Computed values

| Formula | Space group | Method | Remark | Volume [Å³ per atom] | measured |
|---|---|---|---|---|---|
| AlCuNi | Cm | EAM (force field) | doubtful: it relaxed to a cell whose proportions differ from the given one's by over 8% | 13.2 | - |
| MgZnO2 | R-3m | PBEsol | - | 9.5 | - |
| hexagonal NiSe | P63/mmc | MACE-MPA-0 (machine-learned potential) | - | 15.6 | volume 15.55 Å³/atom (diffraction) |
| CuZrSiAs | P4/nmm | SevenNet-l3i5 (machine-learned potential) | - | 16.4 | - |
| ScInN2 | P4/mmm | PBE | - | 12.3 | - |
| NiSb2 | Pnnm | PBE | - | 21.6 | volume 20.95 Å³/atom (diffraction) |
| CdHg4Se5 | I-4m2 | PBE | - | 30.6 | - |
| MnP-type PdSi | - | MACE-MPA-0 (machine-learned potential) | - | 14.7 | volume 14.51 Å³/atom (diffraction) |
| Pd4Se3O | I-42m | PBEsol | - | 18.4 | - |
| GaInPSb | R3m | PBE | - | 28.4 | - |
| rock-salt AlAs | Fm-3m | PBE | - | 18.7 | AlAs (F-43m): volume 22.67 Å³/atom (diffraction) |
| CuIr2 | I4/mcm | PET-OMAD-S (machine-learned potential) | - | 13.4 | - |
| ZrWO4 | F222 | PBEsol | - | 12.5 | - |
| B2 CoAl | Pm-3m | PBEsol | - | 11.2 | - |
| cubic ZnS | - | MACE-MPA-0 (machine-learned potential) | - | 20.2 | volume 19.09 Å³/atom (diffraction) |
| cubic TiBaO3 | - | r²SCAN | - | 12.9 | volume 12.86 Å³/atom (diffraction) |
| ferroelectric LiTaO3 | R3c | PBE | - | 10.9 | volume 10.57 Å³/atom (293 K, diffraction) |
| NbTiSi4 | Amm2 | PET-OMat-S (machine-learned potential) | - | 14.7 | - |
| GeHfO4 | Cmmm | PET-OMat-S (machine-learned potential) | - | 11.3 | GeHfO4 (I41/a): volume 10.34 Å³/atom (diffraction) |
| AlGaPSb | R3m | PBE | - | 25.1 | - |
| ReTe2 | Pa-3 | PBEsol | - | 22.9 | - |
| CuCo | P-3m1 | SevenNet-l3i5 (machine-learned potential) | - | 11.5 | - |
| TiTa2Al9 | Fmmm | PET-OMat-S (machine-learned potential) | - | 15.9 | - |
| In4AsSb2P | Pm | r²SCAN | - | 31.1 | - |
| NbTaY2O8 | C2 | SevenNet-0 (machine-learned potential) | - | 12.7 | - |
| Al2In3P3As2 | R3m | PET-MAD-S 1.6 (machine-learned potential) | - | 24.6 | - |
| Al2AsP | P-4m2 | MS2 | - | 21.7 | - |
| MoWC | Pna21 | PBE | - | 12.5 | - |
| SnInO3Br | Pmmm | PBEsol | - | 15.8 | - |
| SiGe7 | P-43m | GFN1-xTB (tight binding) | - | 24.0 | - |
| CdZnCa2O4 | P-42m | MACE-MPA-0 (machine-learned potential) | - | 16.3 | - |
| SnLi2N2 | P-3m1 | PBEsol | - | 10.0 | - |